DFT results

Calculations on BaGe2S5 [Cm] with r²SCAN+rVV10 yield a mean atomic volume of 24.2 Å³/atom. Measurements on BaGe2S5 (Fd-3m) find a volume of 25.84 Å³/atom (diffraction).
Calculations on rock-salt ZrS [Fm-3m] with DFT (r2SCAN) yield a mean atomic volume of 17.8 Å³/atom. Measurements on ZrS (P4/nmm) find a volume of 19.88 Å³/atom (diffraction).
Calculations on LiClO4·H2O [P1] with r²SCAN+rVV10 yield a mean atomic volume of 9.6 Å³/atom.
Calculations on Li2ZnAl2S5 [C2] with DFT (r2SCAN) yield a mean atomic volume of 19.7 Å³/atom.
With DFT (PBE), we obtain for NaSr2IO6 [P21/c] a mean atomic volume of 14.3 Å³/atom.
Calculations on CuCl2 [I-42d] with r²SCAN+rVV10 yield a mean atomic volume of 22.9 Å³/atom. Experimentally, CuCl2 (C2/m) has a volume of 21.92 Å³/atom (diffraction).
With DFT (r2SCAN), we obtain for MgTeO4 [P2/c] a mean atomic volume of 11.0 Å³/atom.
Calculations on NaLaOsH6 [F-43m] with DFT (r2SCAN) yield a mean atomic volume of 10.9 Å³/atom.